Simulation summary

## K₃Ta₂PbO₉ (space group P3̄m1), Ba incorporated on the K sublattice (Ba_K) (site 1 of 2), substituted fraction x = 1/6
r2SCAN meta-GGA results
near-Fermi-level density of states (DOS, window half-width ≈ 0.4 eV): 0.374 states/eV per atom

## antiperovskite Rb₃AuO, neutral H interstitial (Hᵢ), supercell size: 40 atoms
r2SCAN+D3(BJ) results
remark: doubtful
net μ_spin per cell: 1 Bohr magnetons

## KRbAsOF₅ (space group Imm2)
r2SCAN meta-GGA results
E_form: -2.55 eV atom⁻¹

## double perovskite Cs₂NaSbCl₆, neutral O interstitial (Oᵢ), supercell size: 30 atoms
r2SCAN+D3(BJ)-ATM results
calculated largest gap near EF: 2.734 eV
calculated energy of the lowest unoccupied state relative to the highest occupied state: 2.734 eV

## TaPd₃(101̄1) (space group P6₃/mmc), slab thickness = 13.2 Å
HSE03 results
electron work function: 4.16 eV

## Mo₂IrRh (space group Pmm2), neutral antisite Mo on the Rh sublattice (Mo_Rh), supercell size: 32 atoms
DFT (PBEsol) results
near-Fermi-level density of states (DOS, window half-width ≈ 0.4 eV): 0.817 states/eV per atom

## Nb3W3Mo2 (space group Immm), (100) surface, 9.0 Å film
DFT (PBEsol) results
electron work function: 4.62 eV

## Ti₆Mo₃WRh₂ (space group I4mm)
r2SCAN meta-GGA results
ρ: 8.659 g cm⁻³
avg. NN distance rNN: 2.707 angstrom
lattice parameter along the a axis: 4.419 angstrom
unit-cell parameter c: 18.95 angstrom
average nearest-neighbor distance around Mo (CN = 8): 2.716 angstrom
average nearest-neighbor distance around W (CN = 8): 2.722 angstrom

## YRhSb (space group F-43m)
DFT (PBEsol) results
C44: 36.51 GPa
ν_VRH: 0.323
longitudinal wave speed cL in a polycrystal: 4.677 km/s
transverse elastic wave velocity in the polycrystal: 2.392 km/s
Debye temperature derived from elastic moduli: 282.6 K

## La4Cu3S4O4 (space group Fmm2), neutral O vacancy (site 2 of 2), 30-atom cell, from the pure elements
r2SCAN+rVV10 results
energy of formation: 3.47 eV

## VCoNi2Si5 (space group Imm2), (010) surface, 5.7 Å film
HSE06 hybrid DFT results
remark: doubtful: it includes the strain energy of another functional's geometry
E_surf: 1.99 J m-2

## Cd₆S₂Se₃Te (space group P31m)
Stillinger-Weber (force field) results
mean atomic volume: 27.6 Å³ per atom

## ScMnSi (space group P4/nmm)
r2SCAN+rVV10 results
near-Fermi-level density of states (DOS, window half-width ≈ 0.4 eV): 0.612 states/eV per atom
spin polarization near EF: -10.04 %
maximum site-projected spin moment: 2.571 Bohr magnetons

## Y₅Ru₄Ni(101) (space group P4/mmm), slab thickness = 6.6 Å
DFT (PBEsol) results
E_surf: 1.96 J m-2

## K2MgH3F (space group Immm), (100) surface, 9.9 Å film
r2SCAN meta-GGA results
ionization energy: 4.36 eV

## Ti₂Pt₉In (space group P4/mmm), neutral Pt vacancy (V_Pt) (site 4 of 4), vs. pure elements, 24 atoms/cell
optB88-vdW results
remark: doubtful: it includes the strain energy of another functional's geometry
energy of formation: 1.21 eV

## β-MgMoO₄ (space group C2/m), In incorporated on the Mg sublattice (In_Mg) (site 1 of 2), substituted fraction x = 1/4
r2SCAN meta-GGA results
substitution energy: 4.47 eV

## SrAcFeO₄ (space group I4mm), Co incorporated on the Fe sublattice (Co_Fe), substituted fraction x = 1/5
DFT (PBEsol) results
near-Fermi-level density of states (DOS, window half-width ≈ 0.4 eV): 0.318 states/eV per atom
spin polarization near EF: -36.71 %
net μ_spin per cell: 15.52 Bohr magnetons
maximum site-projected spin moment: 2.925 Bohr magnetons

## ST12 Ge
HSE06 hybrid DFT results
calculated largest gap near EF: 0.946 eV
calculated energy of the lowest unoccupied state relative to the highest occupied state: 0.946 eV

## CdI₂ (space group P3̄m1)
HISS+SOC results
calculated smallest valence-to-conduction band gap at the same k-point: 3.484 eV
lab value: CdI2 (P63mc): smallest direct gap 3.8 eV (at an unstated temperature, by optical reflectivity, on a single crystal)

## Ta₂Co (space group I4/mcm), Hf incorporated on the Ta sublattice (Hf_Ta), substituted fraction x = 1/16
rev-vdW-DF2 results
near-Fermi-level density of states (DOS, window half-width ≈ 0.4 eV): 0.932 states/eV per atom

## Sc₃Ru₂Au(110) (space group P4/mmm), slab thickness = 9.2 Å
r2SCAN meta-GGA results
electron work function: 4.03 eV

## EuPt2Si2 (space group C2/m), As substituting for Si, 1 in 12
HSE06 hybrid DFT results
near-Fermi-level density of states (DOS, window half-width ≈ 0.4 eV): 0.376 states/eV per atom
maximum site-projected spin moment: 6.910 Bohr magnetons

## Cu2MnGeSe4 (space group I-42m)
v2-sregTM results
near-Fermi-level density of states (DOS, window half-width ≈ 0.4 eV): 0.171 states/eV per atom
spin polarization near EF: 15.15 %
maximum site-projected spin moment: 4.139 Bohr magnetons

## WMo2AlN4 (space group P3m1), neutral H interstitial, 32-atom cell, from the pure elements
PET-OMAD-S (machine-learned potential) results
energy of formation: -0.45 eV

## KLiS (space group P6₃/mmc), Br incorporated on the S sublattice (Br_S), substituted fraction x = 1/8
HSE06 hybrid DFT results
remark: doubtful: the moment doesn't fit the electron count, so bands are partly filled on this k-mesh
calculated largest gap near EF: 2.966 eV
calculated energy of the lowest unoccupied state relative to the highest occupied state: 0.000 eV
net μ_spin per cell: 0.750 Bohr magnetons
maximum site-projected spin moment: 0.008 Bohr magnetons

## VPt₁₂Pd₃ (space group P4/mmm), Fe incorporated on the Pt sublattice (Fe_Pt) (site 2 of 5), dopant: Fe, 8.33%
r2SCAN meta-GGA results
near-Fermi-level density of states (DOS, window half-width ≈ 0.4 eV): 0.951 states/eV per atom
spin polarization near EF: 3.31 %
net μ_spin per cell: 6.885 Bohr magnetons
maximum site-projected spin moment: 3.586 Bohr magnetons

## Y2NiIn (space group P4/mmm), (110) surface, 4.8 Å film
r2SCAN meta-GGA results
electron work function: 3.14 eV

## LaGeI (space group P-3m1)
r2SCAN+rVV10 results
near-Fermi-level density of states (DOS, window half-width ≈ 0.4 eV): 0.286 states/eV per atom

## Ni3Pt3Al2 (space group Fmmm)
EAM (force field) results
remark: doubtful: it relaxed to a cell whose proportions differ from the given one's by over 8%
mean atomic volume: 13.4 Å³ per atom

## La₂Rh₄AgSn₃ (space group C222)
r2SCAN-L results
near-Fermi-level density of states (DOS, window half-width ≈ 0.4 eV): 0.592 states/eV per atom

## Mg₈SiSn₃, slab model of the (111) surface, about 12 Å thick, with cadmium in place of the outermost magnesium
DFT (PBEsol) results
calculated VBM–CBM gap: 0.00 eV